crystal; space group; case; theory; result; observed
TiS3; P21/m; Zn substituting for Ti, 1 in 8; r²SCAN+D3(BJ); "a-axis length 5.025 Å; unit cell dimension b 3.406 Å; c 8.896 Å; mean dopant-site bond length (CN = 8) 2.711 Å; change in cell volume per atom 2.329 %"; -
Sr2AsI; #166; bismuth substitutional on strontium (Bi(Sr)), 1 out of 14; r²SCAN; "a-axis length 4.598 Å; c 23.66 Å; mean dopant-site bond length (CN = 3) 2.866 Å; change in cell volume per atom -0.218 %"; -
NbMo2ReS8; #25; -; r²SCAN+D3(BJ); "a-axis length 3.233 Å; unit cell dimension b 11.95 Å; c 5.558 Å"; -
AlB2-type VB2; -; -; r²SCAN; "a-axis length 2.986 Å; c 3.012 Å"; a = 3, c = 3.05 Å (AlB2 type, approximate)
TaMo6; #166; -; r²SCAN; "a-axis length 4.488 Å; c 19.23 Å; crystal density 11.24 g cm⁻³; nearest-neighbor distance averaged over all atoms 2.717 Å; shortest interatomic contact 2.697 Å"; -
Fe3Al2Si; P-3m1; Cu substituting for Fe (8-fold site), 1 in 27; GGA-PBEsol; "a-axis length 3.955 Å; c 4.868 Å; mean dopant-site bond length (CN = 8) 2.483 Å; change in cell volume per atom 0.362 %"; -
Pb4SeTe3; #6; tin substitutional on lead (Sn(Pb)) (site 3 of 4), 1 out of 16; r²SCAN; "a-axis length 7.721 Å; unit cell dimension b 4.455 Å; c 8.069 Å; mean dopant-site bond length (CN = 6) 3.250 Å; change in cell volume per atom -0.144 %"; -
ZrTiSe3Te; #156; -; r²SCAN+D3(BJ); "a-axis length 3.723 Å; c 12.55 Å"; -
La3Pd; -; slab cut parallel to the (100) plane, thickness ≈ 7 Å; GGA-PBEsol; "a-axis length 6.553 Å; unit cell dimension b 10.18 Å; nearest-neighbor distance averaged over all atoms 2.860 Å; vertical distance between the top and bottom atoms 6.386 Å"; -
NaCaClBr2; #63; iodine substitutional on bromine (I(Br)), 1 out of 12; HSE; "a-axis length 4.208 Å; unit cell dimension b 13.69 Å; c 10.10 Å; mean dopant-site bond length (CN = 2) 3.101 Å; change in cell volume per atom 2.155 %"; -
chalcopyrite ZnSnP2; I-42d; Zr substituting for Sn, 1 in 8; r²SCAN; "a-axis length 5.654 Å; c 11.33 Å; mean dopant-site bond length (CN = 4) 2.527 Å; change in cell volume per atom 0.313 %"; -
Co2PdNi2; R3m; -; GGA-PBEsol; "a-axis length 2.537 Å; c 30.70 Å"; -
In2Te5; C2/m; -; HSE06+D3; "a-axis length 13.86 Å; unit cell dimension b 4.307 Å; c 10.12 Å; crystal density 5.814 g cm⁻³; nearest-neighbor distance averaged over all atoms 2.804 Å; β (conventional cell) 124.9 deg"; -
antiperovskite PdCu3N; -; sulfur substitutional on nitrogen (S(N)), 1 out of 8; r²SCAN; "a-axis length 3.892 Å; mean dopant-site bond length (CN = 6) 2.077 Å; change in cell volume per atom 3.853 %"; -
YbCdSn; P-62m; -; r²SCAN; "a-axis length 7.595 Å; c 4.632 Å; crystal density 8.703 g cm⁻³; nearest-neighbor distance averaged over all atoms 3.017 Å; shortest interatomic contact 2.899 Å"; a = 7.594, c = 4.679 Å (hexagonal, 300 K, powder XRD)
SO3; #14; -; r²SCAN+D3(BJ); "a-axis length 6.091 Å; unit cell dimension b 4.046 Å; c 8.956 Å"; a = 6.2, b = 4.06, c = 9.31 Å (X-ray diffraction, on the paper's own axes)
Nb7Rh6; #166; -; r²SCAN; "a-axis length 5.233 Å; c 26.52 Å; crystal density 10.04 g cm⁻³; nearest-neighbor distance averaged over all atoms 2.627 Å; shortest interatomic contact 2.553 Å"; -
CuAl2Se3I; #8; cadmium substitutional on copper (Cd(Cu)), dopant: Cd, 16.7%; r²SCAN; "a-axis length 13.19 Å; unit cell dimension b 3.972 Å; c 7.029 Å; mean dopant-site bond length (CN = 4) 2.689 Å; change in cell volume per atom 2.106 %"; -
HfZrCS; P-3m1; Se substituting for S, 1 in 8; r²SCAN; "a-axis length 3.410 Å; c 12.16 Å; mean dopant-site bond length (CN = 6) 2.724 Å; change in cell volume per atom 0.842 %"; -
Hg3ZnSe2Te2; Pm; As substituting for Te (next to 4 Hg), 1 in 8; r²SCAN; "a-axis length 7.598 Å; unit cell dimension b 4.361 Å; c 7.725 Å; mean dopant-site bond length (CN = 4) 2.544 Å; change in cell volume per atom -1.653 %"; -
Ga7As2Sb5; #119; -; r²SCAN; "a-axis length 4.252 Å; c 41.85 Å"; -
ScTl2BiSe4; P2/m; -; r²SCAN; "a-axis length 7.186 Å; unit cell dimension b 4.110 Å; c 8.008 Å"; -
SrCu2Si2; #139; lithium substitutional on copper (Li(Cu)), 1 out of 10; r²SCAN; "a-axis length 4.196 Å; c 9.902 Å; mean dopant-site bond length (CN = 4) 2.548 Å; change in cell volume per atom 1.159 %"; -
ZrVS4; Pc; Br substituting for S (site 3 of 4), 1 in 16; GGA-PBEsol; "a-axis length 5.962 Å; unit cell dimension b 6.073 Å; c 6.272 Å; mean dopant-site bond length (CN = 4) 2.709 Å; change in cell volume per atom 2.260 %"; -
Mg3Si2; #127; arsenic substitutional on silicon (As(Si)), 1 out of 16; r²SCAN; "a-axis length 6.876 Å; c 4.035 Å; d_avg (doped site to nearest atom) 2.397 Å; change in cell volume per atom 0.219 %"; -
NiZnAl4; #70; silicon substitutional on aluminum (Si(Al)), 1 out of 16; r²SCAN; "a-axis length 8.178 Å; unit cell dimension b 8.176 Å; c 11.38 Å; mean dopant-site bond length (CN = 10) 2.710 Å; change in cell volume per atom -0.950 %"; -
In5AlAs2Sb4; Pm; Pb substituting for In (site 1 of 5), 1 in 10; r²SCAN; "a-axis length 7.817 Å; unit cell dimension b 4.511 Å; c 11.05 Å; mean dopant-site bond length (CN = 4) 2.909 Å; change in cell volume per atom 1.913 %"; -
TaNbC2; #10; -; r²SCAN; "a-axis length 5.491 Å; unit cell dimension b 3.161 Å; c 7.744 Å"; -
Mg3Pb5S7Se; Cm; -; r²SCAN; "a-axis length 6.953 Å; unit cell dimension b 4.015 Å; c 27.08 Å"; -
Rb2Cu2TiS4; #132; hafnium substitutional on titanium (Hf(Ti)), 1 out of 4; r²SCAN; "a-axis length 5.620 Å; c 13.32 Å; mean dopant-site bond length (CN = 4) 2.375 Å; change in cell volume per atom 1.290 %"; -
Ir2S3; #60; -; GGA-PBEsol; "a-axis length 8.425 Å; unit cell dimension b 5.995 Å; c 6.118 Å; crystal density 10.33 g cm⁻³; nearest-neighbor distance averaged over all atoms 2.317 Å; mean nearest-neighbour (NN) distance of sulfur for a coordination number of 4 2.363 Å"; density 10.2 g/cm³
PbSe3; #62; antimony substitutional on selenium (Sb(Se)) (2-fold site), 1 out of 24; r²SCAN; "a-axis length 8.769 Å; unit cell dimension b 7.583 Å; c 7.199 Å; mean dopant-site bond length (CN = 2) 2.570 Å; change in cell volume per atom 0.269 %"; -